Computed values

Calculations on CeTcSi (Pnma) with r2SCAN yield a distance between the nearest technetium and silicon atoms of 2.47 Å and a distance between the nearest cerium and technetium atoms of 2.85 Å. With r2SCAN, we obtain for Y$_3$CmV$_4$O$_{16}$ (C222) an electron density-of-states effective mass of 0.81 m₀, an effective density of states at the conduction band edge at 300 K of 1.8e+19 per cm³, a spacing of the two lowest conduction bands in the spin channel of the CBM of 0.37 eV, a spin splitting between the conduction band edges of 0.05 eV, a hole effective mass m$_h$* of 14 m₀ and a hole density-of-states effective mass of 11 m₀. Calculations on Ag$_2$Ba$_2$Se$_3$ (C2/m) with HSE06 yield a calculated minimum direct band gap of 2.05 eV and a calculated energy gap including spin-orbit interaction of 2.01 eV. Calculations on CuHf$_5$Ru$_4$ (P4/mmm) with r2SCAN yield a bare plasma frequency ω$_{pl}$ of 3.81 eV, a Fermi-surface rms average of v$_F$ of 5.27 ×10⁵ m/s, a ρλ of 19.5 ×10⁻¹⁶ Ω m², a min. plasma freq. of 2.96 eV, a max. plasma freq. of 4.18 eV and a product of resistivity and electron mean free path along the most favourable axis of 16.3 ×10⁻¹⁶ Ω m². Calculations on Ac$_5$Al$_5$Tl (P$\bar{6}$m2) with r2SCAN yield a Tl 6p orbital occupancy per atom of 2.1, a barycentre of the filled part of the Tl 6p band referenced to the Fermi energy of -1.28 eV, an Al 3p orbital occupancy per atom of 2.1 and a barycentre of the filled part of the Al 3p band referenced to the Fermi energy of -2.80 eV. Calculations on AgLaMnSi$_2$ (I$\bar{4}$m2) with r2SCAN yield an Ag 4d orbital occupancy per atom of 9.7, a barycentre of the filled part of the Ag 4d band referenced to the Fermi energy of -5.80 eV, a Si 3p orbital occupancy per atom of 3.2 and a barycentre of the filled part of the Si 3p band referenced to the Fermi energy of -3.17 eV. With r2SCAN, we obtain for BiCa$_2$Pd$_9$ (P4/mmm) a density of states at the Fermi level with spin-orbit coupling of 0.64 per eV per atom. Calculations on Mg$_2$Pd$_9$Zn (P4/mmm) with r2SCAN yield a bulk modulus K of 151 GPa. Calculations on O$_6$PaPu (I4/m) with r2SCAN yield a largest local spin moment inside an integration sphere of 1.06 μ_B. With r2SCAN, we obtain for GaIn$_3$Nb$_{12}$ (Pmmm) a niobium 4d density of states at the Fermi energy per eV per niobium atom of 1.55, an indium 5s density of states at the Fermi energy per eV per indium atom of 0.036, an indium 5p density of states at the Fermi energy per eV per indium atom of 0.44, a gallium 4s density of states at the Fermi energy per eV per gallium atom of 0.051 and a gallium 4p density of states at the Fermi energy per eV per gallium atom of 0.42. With r2SCAN, we obtain for Cr3Rh5 (Cmmm) a bulk modulus K of 208 GPa. Calculations on Ag$_6$O$_8$SeSi (I4$_1$/amd) with r2SCAN yield an interband contribution to ε$_2$ at 3 eV of 2.0 and an interband contribution to ε$_2$ at 5 eV of 2.7. Calculations on AuSrTe$_3$Y (Cmcm) with HSE06 yield a calculated minimum direct band gap of 1.46 eV, a calculated energy gap including spin-orbit interaction of 1.03 eV and a calculated E$_g$^dir (with SOC) of 1.24 eV. Calculations on AgBa$_2$O$_8$P$_2$ (C2/m) with r2SCAN yield a bulk modulus K of 62 GPa. With r2SCAN, we obtain for BiZnInS4 (Imma) an average Bi Bader charge of 1.40 e, an average Zn Bader charge of 1.01 e, an average In Bader charge of 1.45 e and an average S Bader charge of -0.97 e. Calculations on CuMn$_2$Pd$_6$ (P4$_2$/mnm) with r2SCAN yield a volume of 14.5 Å^3/atom. With r2SCAN, we obtain for Fe$_7$Sn$_8$ (P2/m) a net magnetic moment μ of 1.13 μ_B/atom. With r2SCAN, we obtain for BaLaSn2 (Cmcm) a ρ × λ (worst axis) of 75.2 ×10⁻¹⁶ Ω m². Calculations on AsB$_2$Rh$_9$Y$_3$ (P$\bar{3}$m1) with r2SCAN yield an Y 4d orbital occupancy per atom of 1.8, a barycentre of the filled part of the Y 4d band referenced to the Fermi energy of -2.58 eV, a Rh 4d orbital occupancy per atom of 8.3, a barycentre of the filled part of the Rh 4d band referenced to the Fermi energy of -2.46 eV, a B 2p orbital occupancy per atom of 2.4 and a barycentre of the filled part of the B 2p band referenced to the Fermi energy of -4.55 eV. With r2SCAN + spin-orbit coupling, we obtain for KTaO3 (Pm-3m) a r2SCAN gap with SOC of 2.48 eV. In experiments on it, the band gap is 3.5 eV (perovskite, approximate). Calculations on C$_{20}$H$_{19}$N (P$\bar{1}$) with r2SCAN + spin-orbit coupling yield a r2SCAN gap with SOC of 3.32 eV. Calculations on Br$_6$InRbSn (P312) with r2SCAN+rVV10 shifted to the HSE06 gap yield a photon energy at which the direct absorption coefficient reaches 1 μm⁻¹ of 3.16 eV, a calculated E$_{onset}$ − E$_g$ of 0.38 eV, a photon energy at which the direct absorption coefficient reaches 10 μm⁻¹ of 4.35 eV, a direct-transition absorption coefficient α(589 nm) of 0.00 per μm and a maximum theoretical PV efficiency for a 0.5-micrometer-thick absorber (direct absorption only) of 0.7 %. With r2SCAN, we obtain for AgMg$_3$Sn$_2$ (P4/mmm) an unscreened intraband plasma energy of 8.66 eV, a minimum unscreened plasma energy over polarizations of 7.57 eV, a lowest plasmon frequency of 12.15 eV, a localized surface plasmon resonance quality factor −ε$_1$/ε$_2$ at 633 nm of 1.5, an α$_s$ (opaque sample) of 16 % and a T$_{lum}$ (film thickness 10 nm) of 22 %. With r2SCAN, we obtain for Cu$_2$SnSr (R$\bar{3}$m) a size of the Cu NMR quadrupolar coupling C$_Q$ of 32.2 MHz, a highest ν$_{NQR}$(Cu) of 16.1 MHz, a V$_{zz}$ at the Sn nucleus of 5.71 ×10²¹ V/m² and a (V$_{xx}$ − V$_{yy}$)/V$_{zz}$ at the Sn site of 0.00. Calculations on montroseite HO$_2$V with r2SCAN+U shifted to the HSE06 gap yield a refractive index n$_a$ at 589 nm of 2.22, a refractive index for 589 nm light polarised parallel to the b-axis of 2.26 and a refractive index n$_c$ at 589 nm of 2.42. Calculations on NaGdCoWO6 (P21) with r2SCAN+U yield a conduction-band effective mass of 9.30 m₀. Calculations on InNa$_5$S$_4$ (P2$_1$/m) with r2SCAN yield an elastic stiffness constant C$_{46}$ of -6.0 GPa. Calculations on La$_2$OS$_2$ (Ibam) with r2SCAN yield an average QTAIM atomic volume of La of 20.4 Å3, an average QTAIM atomic volume of O of 12.5 Å3 and an average QTAIM atomic volume of S of 29.9 Å3. With r2SCAN, we obtain for AsCaPd (P6$_3$/mmc) an energy width ΔE of the hyperbolic window of 0.78 eV and an average imaginary part of the interband relative permittivity (800–2500 nm) of 8.8. Calculations on N$_3$Nb$_2$ (Pnma) with r2SCAN yield a rigidity modulus of 150 GPa, an elastic modulus of 390 GPa, a transverse contraction ratio of 0.30, a ρ$_{calc}$ of 7.57 g/cm³, a bulk modulus B of 325 GPa and a universal elastic anisotropy index of 0.64. In experiments on it, the bulk modulus is 300 GPa (compression in a diamond anvil cell). With r2SCAN+U, we obtain for CeLiKI5 (C2/c, monoclinic) an average K Bader charge of 0.87 e, an average Li Bader charge of 0.90 e, an average Ce Bader charge of 1.89 e and an average I Bader charge of -0.73 e. Calculations on CsKCu2I4 (I222) with r2SCAN + spin-orbit coupling yield an energy separation of the spin-split valence bands of 98 meV, a coefficient α of the SOC-induced valence-band spin splitting of 0.31 eV Å, a magnitude of the conduction-band spin splitting of 0.00 meV and a CB spin-splitting coefficient α of 0.10 eV Å.